r2SCAN gives Ti2Cu2InGa (P-6m2, no. 187) a formation enthalpy of -0.23 eV atom⁻¹.
PBEsol predicts that FePb2 (P42/mnm, no. 136) (remark: not the ground state) has an average DOS within approximately ±0.2 eV of the Fermi level of 0.996 states/eV per atom, a spin polarisation of the electronic states near the Fermi level of -48.46 %, a Voigt–Reuss–Hill shear modulus of 34.48 GPa, a modulus of elasticity (Hill average) of 77.14 GPa, a largest local magnetic moment (spin contribution) of 1.302 μB and a Poisson's ratio (Voigt–Reuss–Hill average) of 0.118.
SevenNet-l3i5 (machine-learned potential) gives MnNbVO6 (P1, no. 1) (lattice parameters set to CuNbVO6 values) a lowest zone-centre optic mode frequency (negative when imaginary) of 85.16 cm^-1.
MACE-MPA-0 (machine-learned potential) predicts that NaCa2InBr6 (R3, no. 146) has a Voigt–Reuss–Hill shear modulus of 7.71 GPa, a modulus of elasticity (Hill average) of 20.52 GPa, a single-crystal elastic constant C11 of 31.27 GPa, a single-crystal elastic constant C12 of 17.26 GPa, a single-crystal elastic constant C13 of 15.57 GPa and a single-crystal elastic constant C33 of 24.44 GPa.
PBEsol+D3 gives NaS (Immm, no. 71) a volume per atom of 22.2 Å3/atom. Experiment gives NaS (R-3m) a volume of 26.23 Å³/atom (diffraction).
r2SCAN predicts that Mo5Al (Cmmm, no. 65) (lattice parameters set to Nb5Al values) has an EPC constant λ of 0.922 and an electron mean free path (EMFP) at 300 K of 1.940 nm.
WC gives YSc2In3Se6 (C2/m) (remark: doubtful: the gap is so narrow that the bands may be inverted) a directionally averaged hole effective mass (harmonic mean) of 0.196 m₀.
PBEsol predicts that CoRh7 (Fm-3m, no. 225) (remark: not the ground state) has a volume per atom of 13.2 Å3/atom.
PET-MAD-S 1.6 (machine-learned potential) predicts that KLiCdO2 (P3m1, no. 156) has a Voigt–Reuss–Hill shear modulus of 32.02 GPa, a modulus of elasticity (Hill average) of 82.34 GPa, a single-crystal elastic constant C11 of 99.67 GPa, a single-crystal elastic constant C12 of 40.94 GPa, a single-crystal elastic constant C13 of 44.00 GPa and a single-crystal elastic constant C33 of 122.9 GPa.
HSE12s gives MgZnSi2As4 (I-4, no. 82) a calculated minimum direct band gap of 1.785 eV.
HSE06 gives Sc2GaP (Cmcm, no. 63) ((001) biaxial strain, ε = +0.5%) an average DOS within approximately ±0.2 eV of the Fermi level of 0.371 states/eV per atom, a strain energy per atom of 0.541 meV atom⁻¹ and a half-trace of the in-plane stress tensor (compression negative) of 0.860 GPa.
evGW@r2SCAN predicts that MgZn3Te4 (P-4m2, no. 115) has a calculated band gap of 2.94 eV. As measured, MgZn3Te4 (alloy, F-43m) has a band gap of 2.4 eV (UV-vis-NIR transmittance).
r2SCAN gives Pt2Si (Fm-3m, no. 225) a mass per unit volume of 15.04 g/cm³, an average nearest-neighbour interatomic distance of 2.466 angstrom, a unit-cell edge length a of 5.695 angstrom and an average nearest-neighbor distance at the 4-coordinate Pt site of 2.466 angstrom. In experiments on Pt2Si (α, ZrH2 type, I4/mmm), the density is 15.196 g/cm³ (at 34 at.% Si, X-ray density).
PBEsol gives Zr3CoNi2Zn3 (P-62m) a volume per atom of 15.0 Å3/atom.
PBEsol gives Al4NAs2Sb (I-42m, no. 121) (at 0.5 GPa) (remark: without LO-TO splitting) a highest-frequency Γ mode without LO–TO splitting of 591 cm^-1.
HSE06 predicts that Ba2Sb (Fm-3m, no. 225) has a calculated band gap of 0.00 eV.